Calculated properties

Calculations on Al$_{5}$Ga$_{3}$N$_{7}$As in R3m with HSE yield a calculated band gap of 0.00 eV.
Calculations on AlGaTe2 in P4/nmm with r2SCAN+D3(BJ) (remark: doubtful: the k-mesh, or the interpolation on it, may be too coarse) yield a density of states within about 0.2 eV of the Fermi level of 0.408 states/eV per atom.
With PET-OMAD-S (machine-learned potential), we obtain for ZrHgS2 in R-3m a formation energy of -1.16 eV/atom.
Calculations on AlGaSe$_{3}$ in Cmc2$_{1}$ (-1% axial strain in the [001] direction) with DD-RSH-CAM yield a calculated smallest direct gap of 2.140 eV.
Calculations on Mo$_{2}$CrO$_{8}$ in P$\bar{3}$m1 with r2SCAN+rVV10 yield a lattice constant a of 5.570 Å, a lattice constant c of 5.784 Å, a density of 3.974 g/cm³ and a mean distance to the nearest neighbour of 1.767 Å.
With r²SCAN, we obtain for Sc4Au3Cu in P4/mmm (-0.75% biaxial strain in the (001) plane) a strain normal to the (001) plane of 0.774 %.
Calculations on NiBa$_{3}$O$_{4}$ in R$\bar{3}$c with GAM (remark: doubtful: it includes the strain energy of another functional's geometry) yield a formation energy of -1.82 eV/atom.
Calculations on RhV in P4/mmm (uniaxially strained by +2% along [100], zero transverse strain) with HSE yield a calculated band gap of 0.00 eV.
With GGA-PBEsol, we obtain for CdZr3N in Cmcm (remark: without LO-TO splitting) a highest zone-center phonon frequency of 554 cm-1.
Calculations on Bi$_{2}$Zn$_{4}$CsAs in P4/mmm with DFT-LDA yield a lowest optical phonon at the zone centre (negative if imaginary) of -55.45 cm⁻¹.
With GGA-PBEsol, we obtain for MnCaSb$_{2}$ in P4/nmm a net magnetic moment of 0.00 μB/atom.
With SCAN, we obtain for Ti$_{2}$ZrHfAs$_{2}$ in Cmmm (remark: doubtful: it includes the strain energy of another functional's geometry) an energy relative to the I4mm order of 0.146 meV/atom.
Calculations on MoTiN in I4$_{1}$md (+2% axial strain in the [110] direction) with r²SCAN yield a mean transverse strain of -0.670 %.
Calculations on AlCu$_{2}$Sr$_{2}$ in R$\bar{3}$m (-1.2% (0001) biaxial strain) with GGA-PBEsol yield a density of states within about 0.2 eV of the Fermi level of 0.665 states/eV per atom and a mean in-plane stress, positive in tension of -1.516 GPa.
Calculations on SnNi$_{5}$As$_{2}$ in Immm with r²SCAN yield a density of states within about 0.2 eV of the Fermi level of 0.642 states/eV per atom.
With HSE, we obtain for Co$_{16}$MoFe in C2/m a calculated band gap of 0.00 eV.
Calculations on Zr3ReAl3Si2 in P-62m with r²SCAN yield a volume of 17.3 Å³/atom.
Calculations on PdFeF$_{6}$ in R$\bar{3}$ with r²SCAN yield a lattice constant a of 5.014 Å, a lattice constant c of 13.76 Å, a density of 4.592 g/cm³ and a mean distance to the nearest neighbour of 1.939 Å.
Calculations on NbZrCAs in P$\bar{3}$m1 (P$\bar{3}$m1 configuration, 15% heteroatomic pairs) with PET-MAD-S 1.6 (machine-learned potential) yield a volume of 15.3 Å³/atom.
With PET-OMat-S (machine-learned potential), we obtain for Ba$_{3}$AsClBr$_{2}$ in P4/mmm (in the unit cell of Sr$_{3}$AsClBr$_{2}$) an elastic constant C44 of 6.59 GPa and a Poisson's ratio (Hill average) of 0.342.
With PBE0, we obtain for cadmium telluride in P6$_{4}$22 a volume of 31.2 Å³/atom. In the lab, CdTe (F-43m) shows a volume of 34.01 Å³/atom (diffraction).
Calculations on Pd$_{7}$Pt$_{3}$ in Amm2 with EAM (force field) yield a volume of 14.7 Å³/atom.
With SevenNet-0 (machine-learned potential), we obtain for Ni$_{2}$Co$_{5}$ in C2/m (remark: without LO-TO splitting) a highest zone-center phonon frequency of 256 cm-1.
With vdW-DF, we obtain for NbZrSe$_{4}$ in P2/m (remark: doubtful: it includes the strain energy of another functional's geometry) a formation energy of -1.07 eV/atom.